DFT results

At the r²SCAN+D3(BJ) level, Zr<sub>3</sub>NbSe<sub>8</sub> [Pmm2] shows a theoretical bandgap of 0.0 eV.
At the PBEsol level, Ba3Si6N2O12 [P-3] (+1% uniaxial strain along [1-100]) shows an electron effective mass of 0.47 m₀.
According to BLYP, Zn<sub>5</sub>MgO<sub>6</sub> [Cm] has a volume per atom of 13 Å^3/atom.
According to PBE, MgCd2HgSe4 [Pmm2] has a unit-cell parameter a of 4.370 angstrom, a cell parameter along the b axis of 8.704 angstrom, a unit-cell edge length c of 6.159 angstrom, a ρ of 5.427 g/cm3, a ⟨d<sub>NN</sub>⟩ of 2.645 angstrom and a shortest bond length from Hg to its first coordination sphere of 2.705 angstrom.
According to PBE, NiAs-type titanium monoantimonide has a density of states N(E) averaged over approximately E<sub>F</sub> ± 0.2 eV of 0.879 states/eV per atom.
According to LDA, ordered ZnS<sub>0.5</sub>Se<sub>0.5</sub> [R-3m] has a density of states N(E) averaged over approximately E<sub>F</sub> ± 0.2 eV of 0.241 states/eV per atom and an average Fermi velocity of 4.269 10⁵ m/s.
At the PBE level, MoZrSr<sub>3</sub>O<sub>7</sub> [I4mm] shows a ρ of 5.342 g/cm3, a ⟨d<sub>NN</sub>⟩ of 2.177 angstrom, a unit-cell parameter a of 4.083 angstrom, a unit-cell edge length c of 20.96 angstrom and an average of the 6 shortest interatomic distances from the Zr site of 2.068 angstrom.
At the PBEsol level, MgCd2Te3 [P3m1] (+1.2% uniaxial strain along [11-20]) shows a theoretical bandgap of 1.0 eV.
At the MACE-MPA-0+D3(BJ) (machine-learned potential) level, Nb<sub>2</sub>TaP<sub>3</sub> [Cm] shows a Hill-averaged shear modulus G<sub>H</sub> of 130.5 GPa, a modulus of elasticity (Hill average) of 336.0 GPa, a ν (Hill average) of 0.287, a longitudinal sound speed in the polycrystalline material of 7.194 km/s, a polycrystalline transverse sound velocity of 3.930 km/s and a Debye temperature from elastic constants of 528.4 K.
At the HSE06@PBE level, SnHf<sub>3</sub>O<sub>8</sub> [Cmmm] shows a theoretical smallest valence-to-conduction band gap at the same k-point of 3.832 eV.
At the PBEsol level, alpha-iron shows a magnetization M of 2.1 μ_B/atom. In the lab, it shows a saturation moment per atom of 2.2 μB (bcc).
At the SevenNet-l3i5 (machine-learned potential) level, BiPb<sub>6</sub>Na<sub>2</sub>SbO<sub>12</sub> [R-3] shows a volume per atom of 16 Å^3/atom.
At the PBEsol level, CuVBr<sub>2</sub>F [P2/m] shows an E<sub>form</sub> of -0.9 eV atom⁻¹.
According to r²SCAN, thorium monosilicide [P6<sub>3</sub>/mmc] has a volume per atom of 34 Å^3/atom. Experimentally, ThSi (Pnma) has a volume of 24.08 Å³/atom (diffraction).
According to PET-OMat-S (machine-learned potential), CsCl-type GaIr [Pm-3m] has a volume per atom of 14 Å^3/atom. In the lab, it shows a volume of 13.55 Å³/atom (diffraction).
At the SevenNet-l3i5+D3(BJ) (machine-learned potential) level, Hf<sub>2</sub>CaSrO<sub>6</sub> [P4/mmm] shows a wavenumber of the lowest-lying optical phonon at the Brillouin zone centre (negative if imaginary) of -188.1 cm^-1.
At the r²SCAN level, HgYCsSe<sub>3</sub> [Cmcm] (under biaxial strain of +2% in the (001) plane, other dimensions fixed) shows a theoretical bandgap of 1.8 eV. In experiments on unstrained HgYCsSe3 (Cmcm), the band gap is 2.54 eV (single crystal, (001) face, single-crystal optical absorption).
At the SevenNet-l3i5 (machine-learned potential) level, Sc3AlIn2N6 [P31m] shows a volume per atom of 14 Å^3/atom.
According to PBE, rhombohedral double perovskite IrLaBa<sub>2</sub>O<sub>6</sub> has a theoretical bandgap of 0.0 eV.
At the optB86b-vdW level, copper shows a density of states N(E) averaged over approximately E<sub>F</sub> ± 0.2 eV of 0.296 states/eV per atom, an average Fermi velocity of 11.08 10⁵ m/s, a Hill-averaged shear modulus G<sub>H</sub> of 53.24 GPa, a modulus of elasticity (Hill average) of 142.8 GPa, an elastic stiffness constant C<sub>11</sub> of 186.8 GPa and an elastic stiffness constant C<sub>12</sub> of 132.0 GPa. In experiments on it, the shear modulus is 47.54 GPa (fcc, 300 K, electromagnetic acoustic resonance), the Young's modulus is 117 GPa (hard temper), the C11 is 168.4 GPa (fcc) and the C12 is 123 GPa (fcc, single crystal, 298 K).
At the LDA level, BiBa<sub>3</sub>NaO<sub>6</sub> [R-3c] (uniaxial strain ε = -1% along [1-100]) (remark: doubtful) shows a directional harmonic mean hole mass ⟨1/m<sub>h</sub>*⟩⁻¹ of 1.993 m₀.
At the SevenNet-l3i5 (machine-learned potential) level, SnZrHf<sub>2</sub>S<sub>8</sub> [R3m] shows a wavenumber of the lowest-lying optical phonon at the Brillouin zone centre (negative if imaginary) of 28.69 cm^-1.
According to r²SCAN, Mo4InSe8 [F-43m] has a largest single-site spin moment (m<sub>max</sub>) of 0.254 μB.
At the GW (G₀W₀@PBEsol) level, cubic perovskite barium zirconate (under biaxial strain of +3% in the (001) plane, other dimensions fixed) shows a theoretical smallest valence-to-conduction band gap at the same k-point of 4.708 eV. Experimentally, unstrained BaZrO3 (cubic perovskite, Pm-3m) has a smallest direct gap of 4.89 eV (UV-visible transmittance).